diyttrium carbide electride (space group R$\bar{3}$m) by DFT-r2SCAN → V/N 23.2 Å³/atom [observed: volume 22.71 Å³/atom (diffraction)]
γ2-Mn$_5$Al$_8$ by DFT-r2SCAN → density ρ 4.39 g/cc, cohesion energy 3.70 eV atom⁻¹, Fermi-level density of states 0.392 per eV per atom
AlSnO(BO$_3$) (space group Pnma) by HSE06 with spin-orbit coupling where it matters, over all directions → conduction-band effective mass 1.31 m₀
InTa$_3$O$_9$ (space group P2$_1$/m) by DFT-r2SCAN → density ρ 8.49 g/cc, decomposition energy (negative if stable) 55 meV per atom, cohesion energy 6.81 eV atom⁻¹
Sr$_6$CdHf(BO$_3$)$_6$(11$\bar{2}$0) surface (space group R$\bar{3}$) by DFT-r2SCAN (remark: about 1.6 eV more on a face of like energy) → electron affinity at the semilocal level -0.45 eV, semi-local DFT ionization potential (IP) 4.44 eV
Sc$_3$NiGe$_2$(101) surface (space group Pnma) by DFT-r2SCAN (remark: on (101), with the saddle 1.03 eV below the gas) → r2SCAN E$_{act}$ for surface dissociation of H$_2$O (gas-phase initial state) 0.00 eV
Mg$_5$SeS$_4$ (space group I4/mmm), neutral Mg vacancy by DFT-r2SCAN → ΔM$_{tot}$ per vacancy 0.00 μ_B
CsI (space group Fm-3m), (100) surface by the study of adsorption in HSE06+D4 (starting from r2SCAN+rVV10's structures) → energy of adsorption of CO from the D4-corrected HSE06 hybrid functional -0.16 eV